DFT results

| compound | symmetry | case | method | remark | calculated band gap Eg [eV] | measured |
|---|---|---|---|---|---|---|
| SbSeBr | No. 156 | - | TM | - | 1.01 | SbSeBr (SbSI type, Pnma): band gap = 1.84 eV |
| NaLaNiCuAs2 | No. 187 | -0.8% biaxial strain in the (0001) plane | HSE06 | - | 0.00 | - |
| HfCuF6 | No. 148 | - | r2SCAN | - | 0.00 | - |
| Zr2TiSn2Se10 | No. 156 | -0.8% uniaxial strain along [1-100] | HSE06+D3 | - | 0.81 | - |
| V2FeGaN | P4/mmm | - | HSE06 | doubtful | 0.00 | - |
| BaIn4Bi2 | C2/m | - | PBEsol | - | 0.00 | - |
| TlPbI3 | No. 63 | - | HSE06@PBE | - | 2.73 | band gap = 2.25 eV (single crystal) |
| RhPdAs | P-62m | - | r2SCAN-L | - | 0.00 | - |
| PbV2O6 | No. 51 | - | HSE06 | - | 0.99 | PbV2O6 (Pnma): band gap = 2.6 eV |
| Mn6CN2 | No. 162 | at 5 GPa | HSE06 | - | 0.00 | - |
| InCuAl2O4 | No. 187 | -2.25% uniaxial strain along [11-20] | PBEsol | - | 0.00 | - |
| Y5NiSe4 | No. 87 | +0.8% biaxial strain in the (001) plane | HSE06 | - | 0.00 | - |
| Pb4SSe2Te | No. 160 | R3m order with 20% unlike pairs | r2SCAN | - | 0.77 | - |
| Sc3CuO | No. 127 | - | r2SCAN | - | 0.00 | - |
| BeMnO2 | I-42d | on the lattice of BeMgO2 | HSE06 | - | 2.96 | - |
| 9R-ZnS | No. 160 | - | LDA | - | 2.10 | ZnS (zincblende, F-43m): band gap = 3.7 eV (300 K) |